Calculated properties

Ca3WO6 in P21/c
functional: r²SCAN+rVV10
bulk modulus B0: 136 GPa

Bi₁₆HfZr₇O₄₀ in Cm
functional: r²SCANh
enthalpy of formation: -2.13 eV atom⁻¹

(101̄0)-oriented ZrTi₃As₄ surface in P3m1
functional: RPBE
energy of chlorine adsorption with the revised Perdew–Burke–Ernzerhof (RPBE) functional: -1.854 eV

Ba₄Zr₃TiO₁₂ in I4mm
functional: r²SCANh
volume: 14.2 Å^3/atom

CuAs₂O₆ in C2/m
functional: HSE
calculated smallest valence-to-conduction band separation at the same k-point: 3.67 eV
ρ: 5.74 g/cc
energy above the convex hull of competing phases: 0 meV atom⁻¹

(103)-oriented AgSbN₂ surface in I4̄2d
functional: r²SCAN
surface energy γ: 0.76 J/m2

Sr3Ga2O6 in R3c
functional: the study of doping limits (r²SCAN, against HSE06's band edges)
p-type doping limit relative to the valence band maximum: 1.86 eV

Rb2HgSnTe4 in I-42m
functional: the study of doping limits (r²SCAN+rVV10, against HSE06's band edges)
n-type Fermi-level pinning position below the conduction band edge: -0.44 eV

Mg₃Ta₂O₈ in C2/c
functional: r²SCAN
enthalpy of formation: -3.05 eV atom⁻¹

Lu₂CdSe₄ in Fd3̄m
functional: r²SCAN+rVV10, without spin-orbit coupling, averaged at 300 K, over all directions
avg. mh*: 0.78 m₀

FeTiSbO6 in P42nm
functional: r²SCAN+U
shear modulus of elasticity: 108 GPa
Young's modulus (Y): 278 GPa

TiSn₂O₆ in P4̄2₁m
functional: r²SCAN+rVV10
shear modulus of elasticity: 103 GPa
Young's modulus (Y): 268 GPa

Cu₃Ni₄MnV₁₆O₄₈ in C2
functional: HSE
ρ: 3.58 g/cc
energy above the convex hull of competing phases: 6 meV atom⁻¹

Zn₈GaO₅(BO₃)₂(OH)₃ in C2
functional: r²SCANh
volume: 12.2 Å^3/atom

(112̄1)-oriented CaCdPb surface in P6̄2m
functional: r²SCAN
surface energy γ: 0.65 J/m2

ErPdGa in Pnma
functional: r²SCAN
remark: 4f moments left out
total magnetic moment per atom: 0.00 μB/atom

Zn5Al2S8 in I-4m2
functional: GLLB-SC
calculated difference between the direct and fundamental band gaps (GLLB-SC): 0.00 eV

(111̄)-oriented IrBi₂ surface in P2₁/c
functional: r²SCAN+rVV10
surface energy γ: 1.14 J/m2

(001)-oriented scheelite-type lead tungstate surface
functional: band alignment in G0W0 (on r²SCAN's bands)
remark: about 1.3 eV less on a face of like energy
IP (G0W0): 8.36 eV
E_vac − E_CBM (G0W0, most stable face): 3.40 eV

SmFeCo in Imma
functional: r²SCAN
remark: 4f moments left out
total magnetic moment per atom: 1.03 μB/atom

LiGaCl₄ (lithium tetrachlorogallate) in P2₁/c
functional: r²SCAN
volume: 24.7 Å^3/atom

AgHg₂AlTe₄ in I4̄2m
functional: r²SCAN+rVV10
{001} Wulff area fraction: 30.2 %

La₄Nd₄O₇S₄ in Cm
functional: HSE
remark: 4f levels left out
calculated energy band gap: 0.95 eV

Rb₃SrNb₄(PO₄)₈ in Cm
functional: HSE
enthalpy of formation: -2.56 eV atom⁻¹

ZrIrSn in P-62m
functional: r²SCAN, for its lowest face
surface energy: 1.40 J/m2
electron work function: 4.33 eV

Ta₄NiGa in P4/mcc
functional: r²SCAN
ρ: 14.60 g/cc
energy above the convex hull of competing phases: -6 meV atom⁻¹
E_coh: 6.84 eV atom⁻¹
DOS at EF: 0.50 per eV per atom

(511̄)-oriented Ag₈GaAl₂ surface in C2/m
functional: r²SCAN
r2SCAN molecular adsorption energy of H₂O: -0.45 eV

spinel zinc indate in Fd3̄m
functional: HSE
calculated energy band gap: 2.98 eV

RbAg3Te2 in P-1, no spin
functional: r²SCAN+rVV10
enthalpy of formation: -0.45 eV atom⁻¹

In₈GeSi₇O₂₈ in Cm
functional: B3LYP
ρ: 4.99 g/cc
energy above the convex hull of competing phases: 2 meV atom⁻¹

wurtzite indium antimonide
functional: r²SCAN+rVV10
enthalpy of formation: -0.19 eV atom⁻¹
expt.: InSb (F-43m): formation enthalpy = -30.5 kJ/mol

Bi₁₇In₆GaO₃₆ in P1
functional: r²SCANh
volume: 16.2 Å^3/atom